Computed values

At the r²SCANh level, MgHg$_3$S$_2$Te$_2$ (Amm2) (keeping the CdHg$_3$S$_2$Te$_2$ lattice) shows a theoretical minimum direct band gap of 0.556 eV. At the GFN1-xTB (tight binding) level, W$_2$TiMoSe$_8$ (Pmm2) (sheared by +0.75% between the [010] and [100] axes) (remark: doubtful: it relaxed to a cell whose proportions differ from the given one's by over 8%) shows a density of states within about 0.4 eV of the Fermi energy of 0.429 states/eV per atom, an elastic strain energy of 0.022 meV per atom and a shear stress τ of 0.053 GPa. According to DFT (r2SCAN), Sr$_2$PtCuP$_2$ (Amm2) has a volume per atom of 21.4 Å³ per atom. According to DFT-PBEsol, Nb$_5$VMo$_2$ (C2) has a volume per atom of 16.4 Å³ per atom. At the hybrid DFT (HSE06) level, CsKS (F$\bar{4}$3m) shows a theoretical band-gap energy of 2.92 eV. At the DFT (r2SCAN) level, AlInS$_3$ (Cc) shows an enthalpy of formation of -0.99 eV atom⁻¹. At the DFT-PBEsol level, triclinic Al1 Ga2 In1 S4 Se2 (#1) (remark: doubtful: it relaxed to a cell whose proportions differ from the given one's by over 8%) shows a conduction-band effective mass of 0.19 m_e. According to MACE-MPA-0 (machine-learned potential), LuCuO2 (R-3m) has a volume per atom of 14.7 Å³ per atom. At the DFT-PBEsol level, Cu2CoCrO4 (C2/m) (+2.4% biaxial strain in the (001) plane, other dimensions held) shows an average nearest-neighbor distance of 1.874 angstrom, a distance from oxygen to the closest atom in its first coordination shell of 1.842 angstrom and a maximum first-shell bond length around oxygen of 1.988 angstrom. At the DFT (LDA) level, KPbSb (P4/nmm) shows a volume per atom of 35.7 Å³ per atom. According to MS-B86bl, Al$_6$P$_5$Sb (P3m1) has an enthalpy of formation of -0.55 eV atom⁻¹. At the DFT-PBEsol level, MgLa$_3$N (Pm$\bar{3}$m) shows an enthalpy of formation of -0.64 eV atom⁻¹. At the optB88-vdW level, HfMoZrCN2 (Cmcm) (at 8 GPa) shows a density of states within about 0.4 eV of the Fermi energy of 0.531 states/eV per atom. According to LDA+U, NiGeF$_6$ (R$\bar{3}$) has a magnetization M of 0.25 μB per atom. At the BEEF-vdW level, K2BaO2 (P-3m1) shows an enthalpy of formation of -1.69 eV atom⁻¹. According to DFT-PBEsol, MoAu$_2$Cu (P4/mmm) has a min. optical phonon freq. at Γ (imag. as negative) of 80.30 cm-1. At the DFT-PBEsol level, Pt$_7$Ni (Fm$\bar{3}$m) (-1% equibiaxial strain in (001)) shows a min. optical phonon freq. at Γ (imag. as negative) of 80.25 cm-1. According to PET-OMAD-S (machine-learned potential), Mg$_4$Pt$_3$AuGa$_2$ (C2) has a min. optical phonon freq. at Γ (imag. as negative) of 48.86 cm-1. At the DFT (r2SCAN) level, TaNb$_3$Ti$_2$C$_3$ (P3m1) shows a volume per atom of 13.7 Å³ per atom. In experiments on unstrained BaMoO4 (I41/a), the band gap is 4.43 eV (Urbach fit of absorption edge). According to mBJ, tetragonal BaMoO$_4$ ([100] axis strained uniaxially by +2.4%) has a theoretical band-gap energy of 4.70 eV. According to DFT (r2SCAN), PdSnF6 (R-3) (-0.75% biaxial strain in the (0001) plane) (remark: doubtful: two programs disagree under PBEsol) has a unit cell dimension a of 5.235 angstrom. At the DFT (r2SCAN) level, HfZrIr$_2$As$_2$ (P$\bar{4}$m2) shows a max. Γ phonon freq. (computed cell) of 247.1 cm-1 and a ΔH$_{mix}$ relative to ZrIrAs (F$\bar{4}$3m) and HfIrAs (F$\bar{4}$3m) of -0.412 meV per atom. As measured, LaNbO4 (monoclinic, C2/c) has a density of 5.906 g/cm³ (powder, X-ray density, XRD unit cell). According to hybrid DFT (HSE06), tetragonal LaNbO$_4$ has a unit cell dimension a of 5.391 angstrom, a c-axis lattice parameter of 11.62 angstrom, a density of 5.818 g cm⁻³ and an average nearest-neighbor distance of 1.963 angstrom. At the DFT (r2SCAN) level, Sr$_5$MgSe$_6$ (C2/m) shows an avg. distance from Se to its 6 NNs of 3.081 angstrom.